Simulation summary

Calculations on Pb2BiNbO6 (Amm2) with DFT-PBE yield a formation energy of -1.65 eV/atom. Calculations on MoVS3Se (P3m1, trigonal) with DFT (LDA) yield a near-Fermi-level density of states (DOS, window half-width ≈ 0.2 eV) of 0.532 states/eV per atom, a max. atomic spin moment ms of 0.000 μ_B and a spin polarization P close to the Fermi level of -23.00 %. With PBE0, we obtain for ScBiAl2O6 (R3, rhombohedral) (+0.8% [0001] uniaxial strain) (remark: doubtful: the step to a band edge, which was taken from another method's bands, may not hold here) a calculated lowest direct band-gap energy E_dir of 5.151 eV. Calculations on a free-standing 2D crystal of Cd2AsI with PBE+D3(BJ) (remark: doubtful) yield an electron affinity χ of 3.93 eV. Calculations on TaNbN2 (Amm2, orthorhombic) with MACE-MPA-0 (machine-learned potential) yield a mean atomic volume of 10.8 A^3/atom. With DFT-r2SCAN, we obtain for LiCrGe3O8 (Pc) a calculated band gap on the k-point mesh, which may exceed the true gap (0 if below 0.1 eV) of 1.75 eV. With PET-OMat-S (machine-learned potential), we obtain for CuRhAl2 (P4/mmm) a mean atomic volume of 13.4 A^3/atom. Calculations on La3ScO6 (P3m1, trigonal) with AM05 yield a calculated lowest direct band-gap energy E_dir of 3.526 eV. With DFT-PBEsol, we obtain for HfZrN2 (P4/mmm) a Debye temperature from elastic constants of 580.5 K. When MgF2 (P42/mnm) is measured, the optical gap is 11.8 eV (single crystal). Calculations on rutile MgF2 (P42/mnm) with PBE0 yield a calculated bandgap of 9.91 eV. With DFT-PBEsol, we obtain for a sheet of AgCrP2Se6 (+3.6% uniaxial strain in its plane, at right angles to a shortest lattice vector) an ionization potential (IP) of 5.39 eV. Calculations on Ge3Si3N8 (P-6) with DFT (LDA) yield a mean atomic volume of 11.2 A^3/atom. With PBE+U, we obtain for SrCo2Ti2O8 (R-3, rhombohedral) a formation energy of -2.56 eV/atom. Calculations on InGaAlP3 (Imm2, orthorhombic) ((001)-plane biaxial strain: -1.5%) with PBE+D3(BJ) yield a hole effective mass (harmonic mean over directions) of 0.233 m_0. With DFT-PBE, we obtain for LuIn3O6 (R3, rhombohedral) a mean atomic volume of 13.4 A^3/atom. With PBE+D3(BJ), we obtain for Mo4S7Se (P3m1, trigonal) (at 1 GPa) a volume change of -1.816 %. When FeAl (Pm-3m) is measured, the ordered moment is 0 μB (for Fe). With DFT (LDA), we obtain for B2 FeAl a near-Fermi-level density of states (DOS, window half-width ≈ 0.2 eV) of 1.093 states/eV per atom, a mean carrier speed at the Fermi energy of 3.209 10⁵ m/s, a spin polarization P close to the Fermi level of -64.82 % and a max. atomic spin moment ms of 0.688 μ_B. Calculations on Co2Pt2GeSi3 (Pm) with DFT-PBEsol yield a mean atomic volume of 13.4 A^3/atom. With PET-OMat-S (machine-learned potential), we obtain for TiMoRhCo (Pmmm, orthorhombic) (at 7.5 GPa) a mean atomic volume of 13.4 A^3/atom. Calculations on HgCdSeTe (P4/mmm, tetragonal) with PET-OMat-S (machine-learned potential) yield a Voigt–Reuss–Hill shear modulus of 21.41 GPa, a polycrystalline Young's modulus (Hill) of 56.43 GPa, a C11 of 82.23 GPa, a C12 of 44.97 GPa, a C13 of 33.44 GPa and a C33 of 78.68 GPa. Calculations on Mo7Rh (Amm2, orthorhombic) with MACE-MPA-0 (machine-learned potential) (remark: without LO-TO splitting) yield a highest-frequency Γ mode without LO–TO splitting of 176 cm⁻¹. Experiment gives unstrained CaS (NaCl structure, Fm-3m) a smallest direct gap of 5.34 eV (2 K, at X). With GW (G0W0@LDA), we obtain for rock-salt CaS (Fm-3m) (-1.5% biaxial strain in the (001) plane) a calculated lowest direct band-gap energy E_dir of 5.005 eV. Calculations on Ruddlesden-Popper Ba2ZrO4 (I4/mmm) (+3% uniaxial strain along [110]) with DFT-PBE yield a total energy per atom referenced to zero strain of 6.805 meV per atom and an applied uniaxial stress (σ > 0 for tension) of 4.255 GPa. Calculations on CuMnSb (I-4m2, tetragonal) ((001)-plane biaxial strain: -2%) with MACE-MPA-0 (machine-learned potential) yield a mean atomic volume of 18.7 A^3/atom.